{"compound": "NiSc7I12", "space_group": "No. 148", "system": "(11-20) slab", "method": "r2SCAN+rVV10", "ionization potential [eV]": 4.13}
{"compound": "Ta3W13SnBi", "space_group": "No. 107", "method": "DFT (r2SCAN)", "mean atomic volume [Å3/atom]": 17.6}
{"compound": "CsTh2As3", "space_group": "No. 194", "method": "r2SCAN+rVV10", "heat of formation [eV per atom]": -1.32}
{"compound": "ordered In0.2Ga0.8N", "space_group": "No. 156", "method": "DFT (r2SCAN)", "shear modulus [GPa]": 93, "Young's modulus E [GPa]": 239}
{"compound": "MgCoMnGeO6", "space_group": "No. 146", "method": "hybrid DFT (HSE06)", "calculated VBM–CBM gap [eV]": 3.36}
{"compound": "FeNi24Ga4Ge3", "space_group": "No. 221", "method": "DFT (r2SCAN)", "incompressibility [GPa]": 208}
{"compound": "Y6Mg5Si4", "space_group": "Immm", "system": "(114) surface", "method": "DFT (r2SCAN)", "surface energy [J m⁻²]": 0.94}
{"compound": "CaYPd6B", "space_group": "F-43m", "method": "DFT (r2SCAN)", "crystallographic density D_x [g/cm^3]": 8.99, "decomposition energy (negative if stable) [meV/atom]": -25, "crystal binding energy relative to isolated atoms [eV per atom]": 4.91, "electronic density of states at the Fermi level N(E_F) [per eV per atom]": 0.23}
{"compound": "GeAs", "space_group": "C2/m", "method": "DFT (r2SCAN)", "mean atomic volume [Å3/atom]": 25.8}
{"compound": "Rb8WMo8Sb6TeO48", "space_group": "No. 1", "system": "(10-1) slab", "method": "DFT (r2SCAN)", "remark": "perhaps lowered by a distortion", "surface energy [J m⁻²]": 0.58}
{"compound": "Ag3AsO4", "space_group": "No. 218", "experiment": "optical gap 1.55 eV (from a Tauc plot for direct transitions, at an unstated temperature, by diffuse reflectance, on a powder)", "method": "hybrid DFT (HSE06)", "calculated VBM–CBM gap [eV]": 1.25}
{"compound": "MnGe", "space_group": "P213", "system": "(201) surface", "method": "DFT (r2SCAN)", "surface energy [J m⁻²]": 1.00}
{"compound": "La2AuAs4", "space_group": "No. 6", "method": "DFT (r2SCAN)", "total magnetic moment per atom [μB per atom]": 0.00}
{"compound": "Zr2Pt2N", "space_group": "No. 164", "method": "DFT (r2SCAN)", "crystallographic density D_x [g/cm^3]": 11.92, "decomposition energy (negative if stable) [meV/atom]": 354, "crystal binding energy relative to isolated atoms [eV per atom]": 6.63, "electronic density of states at the Fermi level N(E_F) [per eV per atom]": 0.59}
{"compound": "LuSiO3", "space_group": "No. 92", "method": "DFT (r2SCAN)", "total magnetic moment per atom [μB per atom]": 0.00}
{"compound": "HgScInSnS6", "space_group": "No. 109", "method": "r2SCAN+rVV10", "total magnetic moment per atom [μB per atom]": 0.00}